DFT results

## MgCd2Te3 (P3m1), As substituting for Te (next to 4 Cd), 1 in 12
PBE results
a: 4.615 Å
unit cell dimension c: 11.37 Å
average bond length at the dopant site (4 nearest neighbors): 2.642 Å
atomic volume change ΔΩ/Ω0: -1.920 %

## zinc monoselenide, (112̄0)-oriented slab, thickness of about 8 Å, with substitution of the outermost Se by S
HSE06 results
ionization potential: 6.68 eV

## Be2Ge2AsP3 (Pm)
PBE results
mass density: 3.710 g/cm3
mean nearest-neighbor separation: 2.246 Å
a: 6.479 Å
lattice parameter b: 3.741 Å
unit cell dimension c: 6.485 Å
∠(a, c) of the conventional cell: 109.5 °

## CdMnCl₄ (P2/m, no. 10), ultrathin sheet, number of layers: 1
LDA results
electron affinity: 4.85 eV

## SnSi, (100)-oriented slab, thickness of about 11 Å, with substitution of the outermost Si by In
PBE results
mean nearest-neighbor separation: 2.842 Å
distance between the outermost atomic planes: 9.844 Å
distance from a substituted site to the nearest host atom in the film: 3.176 Å

## TlGeI₃ (Cmcm, no. 63), neutral iodine vacancy (V_{I}) (site 2 of 2), 30 atoms/cell
r2SCAN results
remark: doubtful
net μ_spin per cell: 0.500 μB
largest on-site spin moment: 0.064 μB

## TiNbO₄ (Cmmm, no. 65)
PBE results
density of states N(E) averaged over approximately EF ± 0.2 eV: 0.605 states/eV per atom

## CdHgZn2S4 (P3m1), (11-20) surface, 3.9 Å film
HSE06@PBE results
electron affinity: 3.41 eV

## Cd₄TeS₃ (P4̄3m, no. 215)
Stillinger-Weber (force field) results
cell volume per atom: 27.0 A^3/atom

## Ni₂AsBi (112̄0) (P6̄m2, no. 187), d_slab = 7.6 Å
LDA results
density of states N(E) averaged over approximately EF ± 0.2 eV: 0.631 states/eV per atom

## KFe₂As₂ (I4/mmm, no. 139)
PBE results
net magnetization: 0.31 Bohr magnetons per atom

## Na₂HgSn (F4̄3m, no. 216), silver replacing mercury (Ag_{Hg}), substituted fraction x = 1/8
PBE+D3(BJ) results
density of states N(E) averaged over approximately EF ± 0.4 eV: 0.169 states/eV per atom

## MgZn3O4 (P3m1), (11-20) surface, 8.1 Å film
HSE06 results
calculated Eg: 3.34 eV
measured: MgZn3O4 (alloy, P63mc): band gap = 3.83 eV (film, optical absorption)

## TiNiS₂ (Imm2, no. 44)
MACE-MPA-0 (machine-learned potential) results
cell volume per atom: 14.9 A^3/atom

## InAlCTe (R3m, no. 160), neutral indium vacancy (V_{In}), 28 atoms/cell
PBEsol results
avg. 1NN radial relaxation around the defect (+ outward, − inward): 0.418 Å
max. displacement of host atoms: 0.418 Å

## cristobalite-type boron orthophosphate
r2SCAN results
calculated Eg: 8.19 eV